DFT (r2SCAN) predicts that Na₂ZnSnO₄ (space group Pc) (temperature: 300, grain: 20) has a phonon thermal conductivity κ_ph in the direction where it is highest, from the Boltzmann equation with r2SCAN at 300 K of 7.49 W/(m·K), a r2SCAN-BTE orientationally averaged lattice thermal conductivity at 300 K in the isotopically pure limit of 6.79 W/(m·K), a four-phonon scattering fraction for heat-carrying modes at 300 K from the Boltzmann transport equation with r2SCAN of 8.2 %, a Λ_50 at 300 K (phonon BTE, r2SCAN) of 48.5 nm, a BTE-calculated LTC along the a axis at 300 K using r2SCAN of 7.38 W/(m·K) and a BTE-calculated b-direction phonon thermal conductivity κ_ph at 300 K in r2SCAN of 5.71 W/(m·K).
DFT (r2SCAN) gives a LaGeH(111) slab (space group Pnma) a γ_surf of 0.99 J/m^2.
DFT (r2SCAN) predicts that TmPdGa (space group Pnma) has an electrical resistivity of a square nanowire 8 nm wide at 300 K (r2SCAN, with any SOC correction) of 38.0 μΩ-cm, a Drude relaxation time at 300 K (r2SCAN, with any spin-orbit correction) of 7.5 fs, a phonon contribution to the resistivity at 77 K from Ziman's formula with the r2SCAN functional and any spin-orbit coupling (SOC) correction of 7.49 μΩ-cm, a plasma frequency (r2SCAN, with any SOC correction) of 4.25 eV, a d ln ρ_e-ph/dT at T = 300 K (r2SCAN, SOC-corrected where applicable) of 0.345 % per K and a ratio of worst-direction to best-direction resistivity in r2SCAN, after any SOC correction of 2.02.
DFT (r2SCAN) gives GdPb₃ (space group Pm3̄m) a theoretical density of 11.23 g/cm³, a decomposition energy (negative if stable) of 5 meV atom⁻¹ and a crystal binding energy relative to isolated atoms of 3.50 eV atom⁻¹.
r2SCAN with the coupling to phonons predicts that KCo₂P₂ (space group I4/mmm) has an electronic heat capacity coefficient calculated with r2SCAN, after any correction for spin-orbit interaction of 4.53 mJ/(mol K²).
r2SCAN+rVV10 gives CaMgF₄ (space group Cmc2₁) an E_f of -4.04 eV atom⁻¹.
r2SCAN+rVV10, with independent particles predicts that HgZnSn₂Sb₄ (space group I4̄) has a film extinction coefficient at 193 nm of 2.05 and a 193 nm refractive index (RI) of the film of 0.85.
Boltzmann equation in r2SCAN+rVV10 predicts that AgZn₂InTe₄ (space group I4̄2m) has a wave-like tunneling fraction of the lattice thermal conductivity at 300 K from the Boltzmann transport equation with r2SCAN of 2.39 %, a κ_L anisotropy (max/min) at 300 K from the r²SCAN phonon BTE of 1.14, a r2SCAN BTE phonon thermal conductivity κ_ph in the direction of poorest heat conduction at 300 K of 3.33 W/(m·K), a mean relative phonon linewidth at 300 K (BTE, r2SCAN) of 1.81 % and an isotropically averaged lattice contribution to the thermal conductivity at 300 K (vdW-corrected r2SCAN) of 3.6 W/(m·K).
DFT (r2SCAN) predicts that the (101) surface of MgHgSi2P4 (space group I-4) has a γ_surf of 0.85 J/m^2.
hybrid DFT (HSE06) predicts that Ag3SnTe3 (space group R-3) has a net magnetic moment μ of 0.00 μB/atom.
r2SCAN+U predicts that α-boron oxide (space group P3₁21) has a theoretical density of 2.52 g/cm³ and a decomposition energy (negative if stable) of -1284 meV atom⁻¹. When it is measured, the density is 2.56 g/cm³ (B2O3-I (hexagonal)).
r2SCAN+rVV10 predicts that the (001) surface of protactinium diphosphide (PaP₂) (space group P4/nmm) has a γ_surf of 1.03 J/m^2.
DFT (r2SCAN) predicts that GdCo5 (space group P6/mmm) has an E_f of -0.06 eV atom⁻¹.
r2SCAN+U+rVV10 gives lithium arsenide (Li₃As) (space group P6₃/mmc) a lattice thermal conductivity along the a axis at 300 K from the Boltzmann transport equation with r2SCAN+U of 3.53 W/(m·K), a r2SCAN+U phonon thermal conductivity in the b direction at 300 K from the Boltzmann transport equation of 3.53 W/(m·K), a c-axis lattice thermal conductivity at 300 K from the Boltzmann transport equation with r2SCAN+U of 3.38 W/(m·K), a Γ_4ph/Γ_total of heat-carrying phonons at 300 K (r2SCAN+U, BTE) of 11.3 %, a thermal-conductivity-weighted median phonon mean free path Λ_50 at 300 K (Boltzmann transport, r2SCAN with Hubbard U) of 15.1 nm and an average lattice thermal conductivity of the isotopically pure crystal at 300 K (BTE, r2SCAN+U) of 3.50 W/(m·K).
r2SCAN+U gives Gd2TiO5 (space group Pnma) (remark: without scattering by spins) a lattice thermal conductivity along the a axis at 300 K from the Boltzmann transport equation with r2SCAN+U of 5.27 W/(m·K), a r2SCAN+U phonon thermal conductivity in the b direction at 300 K from the Boltzmann transport equation of 9.48 W/(m·K), a c-axis lattice thermal conductivity at 300 K from the Boltzmann transport equation with r2SCAN+U of 5.60 W/(m·K), a r2SCAN+U Boltzmann-transport lattice thermal conductivity κ_l along the highest-κ direction at 300 K of 9.48 W/(m·K) and an average lattice thermal conductivity of the isotopically pure crystal at 300 K (BTE, r2SCAN+U) of 6.83 W/(m·K).
DFT (r2SCAN) predicts that a Pd₂NbAl(103) slab (space group P4/mmm) has an electron work function of 4.53 eV.
r2SCAN+rVV10 predicts that the (110) surface of TiOF (space group P4/mmm) has a γ_surf of 1.17 J/m^2.
DFT (r2SCAN) gives NaSmS₂ (space group R3̄m) (remark: 4f moments left out) a net magnetic moment μ of 0.00 μB/atom.
rev-vdW-DF2 gives 2H-tantalum diselenide (space group P6₃/mmc) a cell volume per atom of 22.2 Å^3/atom. In the lab, TaSe2 (P63/mmc) shows a volume of 21.58 Å³/atom (diffraction).
DFT (r2SCAN) predicts that Lu₂WO₆ (space group P4₂/mnm) has a modulus of rigidity (G) of 83 GPa and an elastic modulus (E) of 216 GPa.
linear response in PBEsol, with spin-orbit coupling predicts that Ta₂Al₄C₅ (space group R3̄m) has an electron-phonon coupling strength (SOC included) of 0.62.
r2SCAN+rVV10 gives NbI₂Cl₂ (space group Immm) a theoretical density of 4.60 g/cm³, a decomposition energy (negative if stable) of -18 meV atom⁻¹ and a crystal binding energy relative to isolated atoms of 3.55 eV atom⁻¹.
DFT (r2SCAN) gives a Ge₇Si₂₅(001) slab (space group P1) (remark: may be polar) a γ_surf of 1.35 J/m^2.
DFT (r2SCAN) gives CuAu-I ordered InGaAs₂ (space group P4̄m2) a theoretical density of 5.44 g/cm³, a decomposition energy (negative if stable) of 24 meV atom⁻¹ and a crystal binding energy relative to isolated atoms of 3.14 eV atom⁻¹.